DFT results

compound  space group  system  functional  remark  result  observed
hexagonal lutetium silver magnesium telluride LuAgMgTe3  P63mc  temperature: 600, bands: hse06, carriers: electrons, doping: 19  derived from AMSET without the carriers' screening of phonons (r²SCAN's bands fitted to HSE06's, with spin-orbit coupling), and from the phonons' Boltzmann equation (r²SCAN)  -  maximum n-type thermoelectric figure of merit at 600 K (κL scaled from 300 K) 1.39  -
rhombohedral WAsS  R-3m  -  r²SCAN+rVV10  -  crystal density 8.68 g/cm3; decomposition energy (negative if stable) 111 meV atom⁻¹; crystal binding energy relative to isolated atoms 5.24 eV/atom  -
2H-YCuO2  -  temperature: 300  Boltzmann equation in r²SCAN+U  -  orientation-averaged phonon thermal conductivity at room temperature from r²SCAN+U Boltzmann transport calculations 23.86 W/m·K; lattice thermal conductivity along the least conductive direction at room temperature (r2SCAN+U) 20.75 W/m·K; κL,max/κL,min (r2SCAN+U, 300 K) 1.4; average frequency-normalised phonon broadening at room temperature at the r2SCAN+U level 1.6 %; off-diagonal share of the phonon thermal conductivity at room temperature in an r2SCAN+U BTE calculation 0.60 %  -
2H delafossite CuCoO2  -  spin-restricted  r²SCAN+U  -  E_f -1.06 eV/atom  -
tetragonal La3Cu2O4Se2  I4/mmm  -  r2SCAN  -  K0 60 GPa  -
pyrochlore Pr2Sn2O7  -  -  HSE06  4f levels left out  theoretical energy band gap 4.46 eV  -
tetragonal ordered In0.25Ga0.75N  P-4m2  temperature: 300  r2SCAN  -  κL along c at room temperature (r2SCAN-BTE) 65.08 W/m·K  In0.25Ga0.75N (alloy, P63mc): thermal conductivity = 2.8 W/(m K) (film, 608 nm, 295 K, time-domain thermoreflectance)
cubic Fe2VAl intermetallic  Fm-3m  temperature: 300, mass of: Al, mass: 69.7  Boltzmann equation in PET-MAD, on a structure that the potential relaxed and DFT didn't, with Al's mass set to 69.7  -  mean phonon thermal conductivity at room temperature from ML-potential Boltzmann transport with mass substitution on one element 58.96 W/m·K; κL along the highest-κL direction with one element's mass modified (BTE, MLIP, 300 K) 58.96 W/m·K; smallest eigenvalue of κ_lat (MLIP, phonon BTE, T = 300 K, one element's mass altered) 58.96 W/m·K; lattice thermal conductivity anisotropy ratio κ_max/κ_min at room temperature (BTE, machine-learned potential, one element's mass changed) 1.00; isotopically pure κ_lat at room temperature (orientational average, phonon BTE, machine-learned force field, mass substitution on one element) 63.09 W/m·K; average fractional linewidth Γ/ω at room temperature from the ML-potential phonon BTE with a fictitious mass for one atomic species 0.20 %  -